DFT results

At the PBE level, karrooite (MgTi2O5) (Cmcm) (-2% biaxial strain in the (001) plane) shows a first-shell Mg bond distance (max.) of 2.241 Å and an out-of-plane strain normal to (001) of 1.690 %.
According to PBE, ordered Sn0.125Si0.875 (P-43m) (+1% biaxial strain in the (001) plane, other dimensions held) (remark: doubtful: the gap is so narrow that the bands may be inverted) has an electron effective mass of 0.23 mₑ.
According to WC, CsPbClI2 (Pmmm) (at 1 GPa) has an average volume per atom of 39 A^3/atom.
At the rVV10 level, ordered Sn0.5Ge0.5Te (Pmn21) (+1.6% biaxial strain in the (010) plane) shows a first-shell Te bond distance (max.) of 3.050 Å and an out-of-plane strain normal to (010) of -0.805 %.
At the SevenNet-0 (machine-learned potential) level, Y2ScBiO6 (R3) (remark: without LO-TO splitting) shows a highest optical phonon frequency at Γ of 557 cm⁻¹.
According to PBEsol, ThRu3Si2 (P6/mmm) (+2% biaxial strain in the (11-20) plane) has an average volume per atom of 16 A^3/atom.
According to PBE+D3(BJ), ordered Mg0.25Zn0.75S (R-3m) (remark: doubtful: it includes the strain energy of another functional's geometry) has an E_form of -0.9 eV per atom.
At the PBEsol level, B1 yttrium antimonide shows a unit cell dimension a of 6.116 Å, a density ρ of 6.116 g/cm3 and a mean nearest-neighbor separation of 3.058 Å. Measurements on it find a = 6.165 Å (diffraction) and a density of 5.97 g/cm³ (cubic).
According to PBEsol, Hf3Sn3N8 (R-3m) (+1% biaxial strain in the (11-20) plane) has an energy relative to the unstrained structure of 3.050 meV atom⁻¹ and a ⟨σ∥⟩ (tension positive) of 3.808 GPa.
At the PBE level, Co3Ni2Si10 (C2/m) (-3% uniaxial strain along [010]) shows an average volume per atom of 13 A^3/atom.
At the PET-MAD-S 1.6 (machine-learned potential) level, CsSnClI2 (Pmmm) shows an E_form of -1.3 eV per atom.
According to PBE, Cs2SnZnBr6 (I4/m) has an electron effective mass of 0.25 mₑ.